DFT results

When BaPd (space group R-3m, No. 166) is calculated with HSE, the calculated bandgap is 0.00 eV.

We ran rMS-RPBEl on ordered CdBeS0.5Se1.5 (space group P3m1, No. 156) and found that its calculated bandgap is 1.45 eV.

We ran HSE on CaMgSi2Al (space group I-4m2, No. 119) and found that its calculated bandgap is 0.00 eV.

We ran GGA-PBEsol on ordered In0.5Al0.5As0.25P0.75 (space group P3m1, No. 156) and found that its calculated bandgap is 0.97 eV.

When Mg2Y6Ga3Si (space group I4mm, No. 107) is calculated with LDA (VWN), the calculated bandgap is 0.00 eV.

We ran HSE on La4Te2Se2H3F (space group Cm, No. 8) and found that its calculated bandgap is 2.23 eV.

We ran HSE on Y4C2SbP (space group P-6m2) (on the lattice of Sc4C2SbP) and found that its calculated bandgap is 0.00 eV.

We ran HSE06+D3(BJ) on BiSbSe3 (space group P2/m) and found that its calculated bandgap is 0.55 eV.

We ran GGA-PBEsol on Mg2Sc6FeCo3 (space group I4mm, No. 107) and found that its calculated bandgap is 0.00 eV.

When CsRb2K2H5 (space group C2/m) is calculated with HSE12s+SOC, the calculated bandgap is 3.76 eV.

We ran DD-r2SCANH on ordered Bi2Te1.5S1.5 (space group Pmn21, No. 31) (under +1.5% shear between [010] and [100]) and found that its calculated bandgap is 1.21 eV. In experiments on unstrained Bi2Te1.5S1.5 (alloy, R-3m), the band gap is 0.2 eV (ARPES at 10-80 K).

We ran N12 on BaGa (space group Imma, No. 74) and found that its calculated bandgap is 0.00 eV.

When ordered In0.25Ga0.25Al0.5Sb0.5As0.5 (space group Cm, No. 8) (uniaxial ε_[010] = +3.6%, ε_⊥ = 0) is calculated with M06-2X, the calculated bandgap is 3.19 eV.

We ran HSE on SrGa4S7 (space group C2/c, No. 15) and found that its calculated bandgap is 2.89 eV.

When ordered LiMg0.5Zn0.5As (space group P-4m2, No. 115) ((1+1) SL) is calculated with HSE, the calculated bandgap is 1.81 eV.

When zinc blende BP ((111) plane strained biaxially by -3.6%) is calculated with GW (G₀W₀@PBE), the calculated bandgap is 1.59 eV. As measured, unstrained BP (F-43m) has a band gap of 2.0 eV (298 K).

We ran RS-DDH on Al3BN4 (space group P-43m) and found that its calculated bandgap is 5.15 eV.

We ran HSE on Ta2Nb2AsN3 (space group Pmm2, No. 25) ((001) plane strained biaxially by -1.6%) and found that its calculated bandgap is 0.30 eV.

When Sc2GaN3 (space group Immm, No. 71) ((001) plane strained biaxially by +2.4%) is calculated with SG4, the calculated bandgap is 0.76 eV.

When CoAuSn4 (space group P4/mmm, No. 123) is calculated with AM05, the calculated bandgap is 0.00 eV.

When infinite-layer LaNiO2 ((001) plane strained biaxially by -0.8%) is calculated with r²SCAN, the calculated bandgap is 0.00 eV.

When AuTeH (space group P-1, No. 2) is calculated with HSE06+D3(BJ), the calculated bandgap is 0.00 eV.

We ran SCAN+rVV10 on YPdGa2Al4 (space group P4/mmm, No. 123) and found that its calculated bandgap is 0.00 eV.

When Ca2MgN2 (space group C2/m, No. 12) ((001) plane strained biaxially by -1%) is calculated with HSE, the calculated bandgap is 1.18 eV.

We ran TM on Ta4Nb3 (space group P6/mmm) and found that its calculated bandgap is 0.00 eV.

When MnAl (space group Pm-3m, No. 221) ((110) plane strained biaxially by +0.8%) is calculated with HSE, the calculated bandgap is 0.00 eV.

When ZrRhCuSi2 (space group I-4m2) is calculated with DFT-LDA, the calculated bandgap is 0.00 eV.

We ran optB86b-vdW on BaZnSi (space group P63/mmc, No. 194) and found that its calculated bandgap is 0.00 eV.

When 4H-SnS2 is calculated with HISS+SOC, the calculated bandgap is 2.07 eV. In experiments on it, the band gap is 2.22 eV (4-layer polytype, optical absorption).

When HgSnSe2 (space group P4/mmm, No. 123) is calculated with SCAN, the calculated bandgap is 0.00 eV.

We ran evGW@r2SCAN on chalcopyrite CuBSe2 (space group I-42d) and found that its calculated bandgap is 2.20 eV.

We ran v2-sregTM on NaAlS2 (space group C2/c, No. 15) and found that its calculated bandgap is 3.75 eV.